Calculated properties

HSE predicts that orthorhombic BaSn₂O₅ (space group Cmmm) has a calculated lowest direct bandgap of 2.87 eV, a volumetric mass density of 6.94 g/cm³ and a decomposition energy (negative if stable) of 114 meV/atom.

HSE gives monoclinic La₄BiO₄(SO₄)(OH)S₂ (space group Pc) a calculated lowest direct bandgap of 2.05 eV.

HSE gives tetragonal ordered Cs₀.₅Rb₀.₅Cl (space group P4/mmm) a calculated lowest direct bandgap of 6.63 eV.

HSE gives triclinic Pr₃AgO₆ (space group P1̄) (remark: 4f levels left out) a calculated lowest direct bandgap of 2.58 eV.

HSE gives orthorhombic Ga₄P₃SCl (space group Pmn2₁) a calculated lowest direct bandgap of 2.56 eV.

HSE gives tetragonal Tl₂FeBrF₄ (space group P4/mmm) a calculated lowest direct bandgap of 2.86 eV.

HSE gives Sr7Cl2F12 (space group P-6) a calculated lowest direct bandgap of 8.03 eV.

HSE gives LiSr2MnH6 (space group P-3m1) a calculated lowest direct bandgap of 3.20 eV.

Measurements on Ca3Ti2O7 (Cmc21) find a band gap of 3.94 eV (single crystal, 300 K, optical absorption). HSE gives Ruddlesden-Popper Ca₃Ti₂O₇ a calculated lowest direct bandgap of 4.11 eV.

HSE06+D3 gives BiInSe3 (space group R3m) a calculated lowest direct bandgap of 1.65 eV, a volumetric mass density of 6.63 g/cm³ and a decomposition energy (negative if stable) of 41 meV/atom.

r2SCAN+rVV10 gives tetragonal AgPbOBr (space group P4/nmm) a calculated lowest direct bandgap of 1.43 eV.

HSE predicts that rhombohedral Ba₂PbTiO₆ (space group R3̄m) has a calculated lowest direct bandgap of 2.43 eV and a calculated band gap including spin-orbit coupling of 2.42 eV.

HSE predicts that rhombohedral NaNbWO₆ (space group R3) has a calculated lowest direct bandgap of 3.74 eV.

HSE predicts that orthorhombic SnCl₂F₂ (space group Cmce) has a calculated lowest direct bandgap of 4.00 eV.

HSE predicts that Li5SbS4 (space group Cmc21) has a calculated lowest direct bandgap of 2.00 eV, a calculated band gap including spin-orbit coupling of 1.94 eV, a volumetric mass density of 2.58 g/cm³ and a decomposition energy (negative if stable) of 54 meV/atom.

HSE gives Ba2SrBiN (space group Amm2) a calculated lowest direct bandgap of 0.27 eV.